First-principles data

LiAlBiNbO6 in Pm
functional: CHGNet 0.3.0 (machine-learned potential)
remark: doubtful: it relaxed to a cell whose proportions differ from the given one's by over 8%
compression modulus: 64 GPa

CoNiO2 in P2/m
functional: DFT (r2SCAN)
calculated energy band gap: 1.1 eV

rock-salt LiBr in Fm-3m
functional: DFT-LDA
remark: without LO-TO splitting
ω_max(Γ): 196 cm^-1
experiment: LiBr (Fm-3m): highest zone-centre phonon = 171 cm⁻¹ (film, 295 K, far-infrared transmission minimum)

K3ZnCl5 in I4/mcm
functional: PET-OMat-S (machine-learned potential)
cell volume per atom: 29 Å³ per atom